Calculated properties

When CaO3Ti (Pnma) is measured, the volume is 11.18 Å³/atom (diffraction). Within rigid-ion Morse (force field), cubic CaO3Ti [#221] is found to have an average volume per atom of 11.4 Å^3/atom.
ZrTaSnSe6 [P3m1] was studied in r2SCAN+D3(BJ), where its average volume per atom equals 24.5 Å^3/atom.
Within revPBE, Hf4SnZn [#12] (biaxially strained by -1.5% in the (001) plane) is found to have an average volume per atom of 21.1 Å^3/atom.
In experiments on Sn (I41/amd), the volume is 27.06 Å³/atom (298 K, diffraction). Within WC, Sn [#194] is found to have an average volume per atom of 34.7 Å^3/atom.
GaO4YZn [#160] was studied in SevenNet-0 (machine-learned potential), where its average volume per atom equals 12.8 Å^3/atom.
Co4NbW [#187] was studied in PBEsol, where its average volume per atom equals 11.9 Å^3/atom.
GeSSe [#156] was studied in PBE+D3(BJ), where its average volume per atom equals 20.8 Å^3/atom.
Within PBEsol, Cd4SSe2Te [#156] (biaxially strained by -1% in the (0001) plane) is found to have an average volume per atom of 28.5 Å^3/atom.